Computed values

| formula | symmetry | case | theory | aqueous decomposition free energy ΔG$_{pbx}$ at 1.23 V and pH 7 [eV per atom] | atomic fraction lost to dissolution or gas evolution at pH 7 and 1.23 V (excluding O and H) [%] | Pilling–Bedworth ratio for the O-containing solids formed at pH 7 and 1.23 V |
|---|---|---|---|---|---|---|
| Zr$_{8}$C$_{3}$N$_{2}$ | C2/m, #12 | pH: 7 | a Pourbaix diagram (r2SCAN, with tabulated energies of ions and oxides) | 6.72 | 38 | 1.4 |
| MnCo$_{4}$Ge$_{6}$ | I-42m, #121 | pH: 7 | a Pourbaix diagram (r2SCAN, with tabulated energies of ions and oxides) | 4.36 | 54 | 0.9 |
| Zr3Te | I-4 | pH: 7 | a Pourbaix diagram (r2SCAN, with tabulated energies of ions and oxides) | 8.45 | 25 | 1.2 |
| α-Ti$_{3}$SiC$_{2}$ | - | pH: 7 | a Pourbaix diagram (r2SCAN, with tabulated energies of ions and oxides) | 6.65 | 50 | 1.3 |
| Ni$_{7}$PtSi$_{8}$ | P-1, #2 | pH: 7 | a Pourbaix diagram (r2SCAN, with tabulated energies of ions and oxides) | 5.15 | 88 | 0.3 |